{"formula": "amorphous SiO2 with 4.1 OH per nm²", "case": "reaction [C4H9O3P]H* + Hf(MeCp)2Me(OMe) → [C4H9O3P]Hf(MeCp)2(OMe)* + CH4 (Hf(MeCp)2Me(OMe) = methoxo(methyl)bis(methylcyclopentadienyl)hafnium) at a full inhibitor layer of butylphosphonic acid (bound by BuPO3H2 + OH* → PC4H10O3* + H2O; 3.4 per nm²), 1.45 nm² cell, gas at 10 Pa", "xc": "transition-state theory on HSE06-D3(BJ)//r2SCAN+rVV10", "remark": "not checked against measurements; a spectator ligand has slipped on or left its metal; one patch of a glass that a learned potential made; the separated products may be too high; the slab has a lower form; with estimated vibrations", "Arrhenius activation energy for desorption of the gaseous product at 250 °C [eV]": 0.81, "log10 of the rate coefficient for desorption of the gaseous product in s⁻¹ at 250 °C": 6.8}
{"formula": "near-interface Si dangling bond with three Si back-bonds at Al2O3/Si(001)", "case": "0.9 Å into the Si from interface 1, the upper (001) face of Si against Al2O3, total charge 0, reaction: Si• + H2 → Si-H + H", "xc": "r2SCAN + harmonic transition-state theory", "remark": "one path at one site in one model; the bonds that change differ from those named; the released atom ends up bonded, not free; only H's modes are counted; no tunnelling; the same calculation in HSE06 missed its lab check", "kf,H/kf,D at 125 °C": 3.8, "kf,H/kf,D at 400 °C": 2.6, "KIE (kH/kD) of the reverse reaction at 125 °C": 3.9, "KIE (kH/kD) of the reverse reaction at 400 °C": 2.3}
{"formula": "wurtzite AlN doped with 4.17% B on the cation sites", "case": "single-domain (0001) epitaxial film, 0% biaxial strain, alloy modeled by one Al46B2N48 SQS", "xc": "r2SCAN+rVV10", "remark": "not checked against measurements", "33 component of the piezoelectric stress tensor e [C/m²]": 1.47, "31 component of the piezoelectric stress tensor e [C/m²]": -0.57, "15 component of the piezoelectric stress tensor e [C/m²]": -0.27, "substrate-clamped piezoelectric coefficient (e31,f) [C/m²]": -0.98}
{"formula": "the reaction Ru(dmbd)* + O* → Ru(CH3C(CH2)C(CH2)CH2)* + OH* on Ru(10-15)", "case": "dmbd: 2,3-dimethylbutadiene", "xc": "optB88-vdW//rev-vdW-DF2", "remark": "the same calculation in rev-vdW-DF2 missed its lab check", "activation barrier with respect to the separately adsorbed reactants [eV]": 1.52}
{"formula": "amorphous Al2O3 surface with an OH density of 7.2 nm⁻²", "case": "MoCl5 adsorbed on a full inhibitor layer of hexafluoroacetylacetone (enol) (bound by Hhfac + OH* → C5HO2F6* + H2O; 2.7 per nm²), less one molecule per cell,, 1.11 nm² surface unit cell", "xc": "transition-state theory on HSE06-D3(BJ)//r2SCAN+rVV10", "remark": "not checked against measurements; one patch of a glass that a learned potential made; the slab has a lower form; with estimated vibrations", "Arrhenius Ea for molecular desorption at 400 °C [eV]": 0.83, "log10 of the rate constant for non-dissociative desorption in s⁻¹ at 250 °C": 10.1, "log10 of the rate constant for non-dissociative desorption in s⁻¹ at 400 °C": 11.9, "log10 of the rate constant for non-dissociative desorption in s⁻¹ at 550 °C": 13.0}
{"formula": "gas-phase dissociative ionization e⁻ + RhCp(CO)(PH3) → Rh(CO)(PH3)⁺ + Cp + 2 e⁻", "xc": "ωB97M-V//ωB97X-D3(BJ)", "remark": "not checked against measurements; a ground state's spin is unsure", "thermochemical threshold at 0 K [eV]": 10.48}
{"formula": "SiHCH3(ads) → CH3(ads) + SiH(ads) on ZrSi2(021) (Si termination, axis order c < a < b)", "xc": "harmonic transition-state theory on optB88-vdW//rev-vdW-DF2", "remark": "the same calculation in rev-vdW-DF2 missed its lab check on barriers", "log10(kf/s⁻¹) at 200 °C": -3.1, "log10(kf/s⁻¹) at 300 °C": -0.3, "log10(kf/s⁻¹) at 400 °C": 1.6, "log₁₀(k_−1/s⁻¹), reverse step, per site with θ = 1 for each reacting adsorbate, T = 300 °C": -3.8}
{"formula": "gas-phase reaction LaCp2(NEtMe) → LaCp2 + NEtMe", "xc": "ωB97M(2)//PBE0-D3(BJ)", "remark": "not checked against measurements", "BDE at 298 K [kJ/mol]": 338.1}
{"formula": "In-Ga-Zn oxide (amorphous, 2:2:1 metal atomic ratio)", "case": "Ga atom (bonded to 4 O at 1.80 to 1.88 Å) (the lower in coupling of 2 such), defect-free, melt-quenched sample 6", "xc": "r²SCAN", "remark": "such values missed their lab check; a learned potential made the glass", "⁷¹Ga quadrupole coupling C_Q (eQV_zz/h) [MHz]": 15.0, "electric field gradient asymmetry parameter": 0.67}
{"formula": "BaPtAs2", "sg": "Cmcm", "case": "axes c < a < b", "experiment": "a = 4.66, b = 17.119, c = 4.608 Å (X-ray diffraction, on the paper's own axes)", "xc": "r²SCAN", "lattice parameter along the a axis [Å]": 4.705, "cell length b [Å]": 17.201, "length of lattice vector c [Å]": 4.646}
{"formula": "the reaction IrF6* → IrF5* + F* on Ir(111) precovered with 5.8 CH3 per nm²", "case": "1.03 nm² cell", "xc": "harmonic transition-state theory on rev-vdW-DF2", "remark": "this method missed its lab check on clean surfaces' barriers; the saddle has no imaginary mode on a rigid slab; may be too fast, as any rise to the separated fragments isn't counted", "log10(kf/s⁻¹) at 200 °C": 8.9, "log10(kf/s⁻¹) at 300 °C": 9.4, "log10(kf/s⁻¹) at 400 °C": 9.9, "log10 of the probability of reaction per impinging gas molecule at 300 °C, provided the layer does not block it": 0.0}
{"formula": "Os2Al3-type Os2Al3(110) with a flat, clean surface", "case": "primitive in-plane cell", "xc": "r2SCAN + Boltzmann transport", "remark": "this method missed its lab check on pure metals", "diffuse scattering fraction 1 - p (0 for specular scattering)": 0.318, "dρ/d(1/t) per surface in the thick-film limit, averaged over transport directions [μΩ cm nm]": 18.39, "thickness-normalized surface resistivity contribution, Δρ·t per surface, thick film, [1-10] current direction [μΩ cm nm]": 12.53, "thickness-normalized surface resistivity contribution, Δρ·t per surface, thick film, [001] current direction [μΩ cm nm]": 24.23, "1 - p, unrelaxed (0 for a specular surface)": 0.273, "resistivity size-effect coefficient per surface, Δρ × t, thick-film limit, diffuse limit (p = 0) [μΩ cm nm]": 57.82}